First-principles data

formula  space group  system  method  remark  result  measured
Li3CoFeO5  P21  -  r2SCAN+U  -  E_form -1.7 eV atom⁻¹  -
BaMgSnS4  I-4  -  PBE  -  calculated energy band gap 2.6 eV  -
Mn3Os  P1  -  r2SCAN  -  mass per unit volume 10.19 g cm⁻³; energy relative to competing phases -2 meV per atom; cohesive energy 4.54 eV atom⁻¹; electronic DOS g(EF) 0.58 per eV per atom  -
BeGaAsTe  P-42_1m  -  r2SCAN  -  volume per atom 23 A^3/atom  -
KMn4AsSe3  Cmcm  -  r2SCAN  -  E_form -0.9 eV atom⁻¹  -
layered LiCoO2  R-3m  element: Li  r2SCAN+U  -  avg. E_bind of Li in the lattice 4.30 eV atom⁻¹; average voltage for complete lithium deintercalation 4.30 V; volume expansion on Li insertion, relative to the empty host 1.5 %; E_hull of the fully Li-depleted phase (that phase excluded from the hull) 186 meV per atom; voltage averaged over the extraction of all lithium 4.30 V  -
Sr2Sb2O2S3  C2/m  -  HSE06  -  calculated energy band gap 1.6 eV  Sr2Sb2O2S3 (P21/c): band gap 2.44 eV (powder, diffuse reflectance)
Ni3UO6  C2/m  -  r2SCAN+rVV10  -  mass per unit volume 7.60 g cm⁻³; energy relative to competing phases 48 meV per atom; cohesive energy 5.78 eV atom⁻¹  -
KLiS2O7  P1  gap: HSE06, wavelength: 589, thickness: 500  an independent-particle absorption spectrum (r2SCAN, shifted to HSE06's gap)  -  calculated blueshift of the optical absorption onset from the electronic band gap 1.19 eV; refractive index at 589 nm 1.51; 589 nm birefringence 0.010  -
Y3SbSe6  P21/m  -  r2SCAN+D4  -  mass per unit volume 4.91 g cm⁻³; energy relative to competing phases 72 meV per atom  -
KNaCd2H6  R32  -  HSE06  -  calculated energy band gap 0.0 eV  -
BaCo2O3  Imm2  -  r2SCAN+U+rVV10  -  maximum magnetic moment on an individual atom 2.42 μB; μ0M 0.00 T; energy of the lowest non-ferromagnetic order relative to the ferromagnetic state -62.5 meV per magnetic atom  -
Cs3Sr2Cl7  I4/mmm  -  G0W0 with the Bethe-Salpeter equation (from r2SCAN)  estimated for the indirect exciton, with the direct one at 7.01 eV  calculated optical energy gap from BSE on top of G0W0 6.90 eV  -
HfNF  P4/nmm  -  r2SCAN  -  magnetization M 0.0 μB per atom  -
Cs2Ag2TiTe4  P4_2/mcm  -  PBE  -  E_form -0.8 eV atom⁻¹  -
Ru2AlSi  Fm-3m  -  PBE  -  volume per atom 13 A^3/atom  -
YSb  P6_3/mmc  -  r2SCAN+rVV10  -  volume per atom 30 A^3/atom  YSb (Fm-3m): volume 29.28 Å³/atom (diffraction)
Cs3Rb2(SCN)5  Cm  -  r2SCAN  -  E_form -0.5 eV atom⁻¹  -
Sr3CaMn2O6(OH)2  P1  -  r2SCAN+rVV10  -  mass per unit volume 4.70 g cm⁻³; energy relative to competing phases 48 meV per atom; cohesive energy 5.16 eV atom⁻¹  -
Lu2CuPS2  R3m  -  r2SCAN  -  E_form -1.6 eV atom⁻¹  -
Li7Pd  Fm-3m  -  r2SCAN  -  magnetization M 0.0 μB per atom  -
RbMnF4  I4/mcm  -  PBE  -  volume per atom 19 A^3/atom  RbMnF4 (P21/c): volume 15.33 Å³/atom (293 K, diffraction)
CoRuCl6  C2  -  r2SCAN+U  -  volume per atom 25 A^3/atom  -
CrTiO3  R-3  -  r2SCAN+rVV10  -  mass per unit volume 4.91 g cm⁻³; cohesive energy 6.28 eV atom⁻¹  -